DFT results

Within MACE-MPA-0 (machine-learned potential), Sr2NiAuAl4 (space group Amm2) (-3% biaxial strain in the (001) plane) is found to have a volume of 21.2 Å³/atom.
Co5Ga4Al (space group P4/mmm) (+0.75% uniaxial strain along [110]) was studied in DFT (PBEsol), where its volume equals 11.4 Å³/atom.
LiBa2RuO6 (space group Fm-3m, No. 225) was studied in r2SCAN meta-GGA, where its volume equals 13.1 Å³/atom.
Within HSE06 hybrid DFT, BaBF5 (space group Pmn21, No. 31) is found to have a volume of 13.9 Å³/atom.
Within DFT (PBEsol), MnCu5 (space group Cmmm) is found to have a volume of 11.7 Å³/atom.
La2VNiO6 (space group R-3) was studied in DFT (PBEsol) (remark: not the ground state), where its volume equals 11.5 Å³/atom.
Within BEEF-vdW, ScRhNiSn (space group F-43m) is found to have a volume of 16.4 Å³/atom.
LaTaP2 (space group R-3m) was studied in PET-MAD-S 1.6 (machine-learned potential), where its volume equals 20.5 Å³/atom.
Within r2SCAN meta-GGA, CsCuAs (space group C2/m, No. 12) (-1.5% isotropic strain within the (100) plane) is found to have a volume of 30.8 Å³/atom.
TeSe3O (space group P1, No. 1) was studied in PET-OMAD-S (machine-learned potential), where its volume equals 24.1 Å³/atom.
Within r2SCAN meta-GGA, zirconium monotelluride (space group P63mc, No. 186) is found to have a volume of 28.8 Å³/atom. As measured, ZrTe (P-6m2) has a volume of 23.68 Å³/atom (diffraction).
Mg3HgTeSe3 (space group R3m, No. 160) was studied in PET-OMat-S (machine-learned potential), where its volume equals 29.5 Å³/atom.
Within PET-MAD-S 1.6 (machine-learned potential), SrAg6As2 (space group P4/mmm) (at 12 GPa) is found to have a volume of 17.6 Å³/atom.
Within MACE-MPA-0 (machine-learned potential), ZnGeS3 (space group R-3, No. 148) is found to have a volume of 21.3 Å³/atom.
Within MEAM (force field), Mn5Fe (space group Cm, No. 8) (+1.6% isotropic strain within the (100) plane) is found to have a volume of 12.4 Å³/atom.
SrCaMg4Al4N8 (space group P1, No. 1) (+0.75% isotropic strain within the (001) plane) was studied in HSE06 hybrid DFT, where its volume equals 12.2 Å³/atom.